{"compound": "Co3Au5", "space_group": "P4mm", "method": "PET-OMat-S (machine-learned potential)", "polycrystalline shear modulus in the Voigt-Reuss-Hill approximation [GPa]": 27.26, "E_VRH [GPa]": 76.88, "single-crystal elastic constant C11 [GPa]": 190.3, "single-crystal elastic constant C12 [GPa]": 112.2, "single-crystal elastic constant C13 [GPa]": 131.7, "single-crystal elastic constant C33 [GPa]": 153.4}
{"compound": "AlCl3", "space_group": "#167", "observed": "AlCl3 (C2/m): volume 22.09 Å³/atom (diffraction)", "method": "MACE-MPA-0 (machine-learned potential)", "volume per atom [Å3/atom]": 21.5}
{"compound": "GeSi5C5Sn", "space_group": "#143", "method": "PBE", "remark": "doubtful", "electron effective mass m* [mₑ]": 0.35}
{"compound": "gamma-CuI", "observed": "band gap 3.12 eV (γ, zincblende, 0 K, direct)", "method": "HSE06", "calculated band gap [eV]": 2.27}
{"compound": "PbTiO2S", "space_group": "#123", "method": "PBE", "volume per atom [Å3/atom]": 15.7}
{"compound": "Ba2SnNbO6", "space_group": "#123", "method": "PBE", "volume per atom [Å3/atom]": 15.3}
{"compound": "TaNbO5", "space_group": "P21/m", "method": "HSE06@PBE", "calculated smallest direct gap [eV]": 3.981}
{"compound": "HfZr2O6", "space_group": "#5", "system": "under uniaxial strain of +1.2% in the [100] direction", "method": "PET-OMat-S (machine-learned potential)", "strain energy [meV/atom]": 0.326, "applied uniaxial stress (σ > 0 for tension) [GPa]": 0.461}
{"compound": "Co2RuPtCu4", "space_group": "#99", "method": "PBE", "net spin moment [Bohr magnetons per atom]": 0.29}
{"compound": "MgZn2S2Se", "space_group": "P3m1", "method": "GLLB-SC", "calculated band gap [eV]": 3.09}
{"compound": "ZrTa3Si4", "space_group": "#25", "method": "MACE-MPA-0 (machine-learned potential)", "volume per atom [Å3/atom]": 16.3}
{"compound": "ZrSi5N8", "space_group": "#82", "method": "PET-MAD-S 1.6 (machine-learned potential)", "lowest Γ-point phonon frequency excluding acoustic modes (imaginary reported as negative) [1/cm]": 92.28}
{"compound": "zinc-blende SiGe", "space_group": "F-43m", "method": "HSE06", "calculated smallest direct gap [eV]": 2.619}
{"compound": "GeSi2", "space_group": "#156", "system": "under uniaxial strain of -3% in the [0001] direction", "method": "PBEsol", "strain energy [meV/atom]": 10.03, "applied uniaxial stress (σ > 0 for tension) [GPa]": -5.076}
{"compound": "MgZn3O4", "space_group": "#25", "method": "PBE", "cell length a [Å]": 3.277, "unit-cell parameter b [Å]": 6.537, "c [Å]": 4.605, "mass density [g/cm3]": 4.788, "mean distance to the closest neighbouring atom [Å]": 1.994, "minimum first-shell distance around O [Å]": 1.980}
{"compound": "YAlN2", "space_group": "#123", "method": "HSE03", "calculated smallest direct gap [eV]": 1.342}
{"compound": "MgZnSe2", "space_group": "P3m1", "system": "+1.5% uniaxial strain along [11-20]", "method": "HSE06@PBE", "calculated smallest direct gap [eV]": 2.426}
{"compound": "Ag3Al5", "space_group": "#123", "method": "EAM (force field)", "polycrystalline shear modulus in the Voigt-Reuss-Hill approximation [GPa]": 28.69, "E_VRH [GPa]": 78.64, "single-crystal elastic constant C11 [GPa]": 130.9, "single-crystal elastic constant C12 [GPa]": 89.92, "single-crystal elastic constant C13 [GPa]": 86.95, "single-crystal elastic constant C33 [GPa]": 123.0}
{"compound": "InGaS2", "space_group": "#187", "system": "pressure: 2 GPa", "method": "PET-MAD-S 1.6+D3(BJ) (machine-learned potential)", "volume per atom [Å3/atom]": 22.6}
{"compound": "Sc2In2Al3N7", "space_group": "#160", "system": "biaxially strained by -1.5% in the (0001) plane", "method": "SevenNet-0 (machine-learned potential)", "strain energy [meV/atom]": 6.307, "average in-plane normal stress (+ tensile, − compressive) [GPa]": -6.510}
{"compound": "cubic Cs3AlF6", "space_group": "Fm-3m", "system": "-1% uniaxial strain along [110]", "method": "PBEsol", "strain energy [meV/atom]": 0.113, "applied uniaxial stress (σ > 0 for tension) [GPa]": -0.135}
{"compound": "Zr2Fe3Ge", "space_group": "#194", "method": "LAK", "net spin moment [Bohr magnetons per atom]": 0.79}
{"compound": "PtO2", "system": "freestanding sheet, both in-plane lattice constants changed by -0.8%", "method": "MACE-MPA-0+D3(BJ) (machine-learned potential)", "strain energy [meV/atom]": 2.078, "average in-plane stress (tensile positive) [N/m]": -1.478}
{"compound": "TaNbP2", "space_group": "#25", "system": "under uniaxial strain of -1% in the [010] direction", "method": "PBEsol", "strain energy [meV/atom]": 1.364, "applied uniaxial stress (σ > 0 for tension) [GPa]": -2.654}